Computed values

Crystal	Space group	Case	Functional	Result	expt.
beta-Mn2V2O7	-	Ti_V, 25% Ti	PBE	lattice constant a 6.381 Å; lattice constant b 8.733 Å; lattice constant c 5.099 Å; mean distance from the doped site to its 4 nearest neighbours 1.863 Å; change in volume per atom -0.096 %	-
InCu3O2	R-3m, No. 166	-	PBEsol	lattice constant a 5.739 Å; lattice constant c 9.733 Å; density 6.055 g/cm³; mean distance to the nearest neighbour 1.940 Å; shortest distance between two atoms 1.838 Å	-
monoclinic BaBiO3	C2/m	-	r2SCAN	lattice constant a 10.64 Å; lattice constant b 6.150 Å; lattice constant c 6.207 Å; β of the conventional cell 125.3 °	a = 4.354 Å (perovskite, pseudo-cubic cell parameter of monoclinic crystal, powder x-ray diffraction, on the paper's own axes)
HfGeTe4	Cmc21, No. 36	-	PBE+D3(BJ)	lattice constant a 3.965 Å; lattice constant b 15.57 Å; lattice constant c 10.88 Å; density 7.533 g/cm³; mean distance to the nearest neighbour 2.739 Å; mean distance from Ge to its 4 nearest neighbours 2.720 Å	a = 3.979, b = 15.953, c = 10.973 Å (290 K, diffraction, on the paper's own axes), density = 7.35 g/cm³ (orthorhombic, 113 K, X-ray density)
LiPt2	Fd-3m	Cd substituting for Li, 1 in 8	PBE	lattice constant a 7.449 Å; mean distance from the doped site to its 16 nearest neighbours 3.144 Å; change in volume per atom 0.694 %	-
fcc Cu	-	Ag_Cu, 1 in 27	PBE	lattice constant a 3.655 Å; mean distance from the doped site to its 12 nearest neighbours 2.627 Å; change in volume per atom 1.919 %	-
Ca3CTe	Pm-3m, No. 221	-	PBE	lattice constant a 5.033 Å	-
TaPbS2	P63/mmc, No. 194	-	LDA	lattice constant a 3.299 Å; lattice constant c 17.62 Å; density 9.043 g/cm³; mean distance to the nearest neighbour 2.552 Å; shortest distance between two atoms 2.446 Å	a = 3.3 Å (hexagonal)
La4Y2O9	P3m1, No. 156	-	PBE	lattice constant a 3.856 Å; lattice constant c 18.26 Å	-
CdZn3Se4	P-43m, No. 215	-	PBE	lattice constant a 5.853 Å; density 5.171 g/cm³; mean distance to the nearest neighbour 2.518 Å; mean distance from Zn to its 4 nearest neighbours 2.499 Å	-
Sn5Si3	P-43m	B substituting for Si, 1 in 12	PBEsol	lattice constant a 6.074 Å; mean distance from the doped site to its 4 nearest neighbours 2.313 Å; change in volume per atom -2.623 %	-
Sb2Cl3I3	P31m	-	PBE+D3(BJ)	lattice constant a 7.126 Å; lattice constant c 6.395 Å; density 4.314 g/cm³; mean distance to the nearest neighbour 2.823 Å; mean spacing of the layers 6.396 Å	-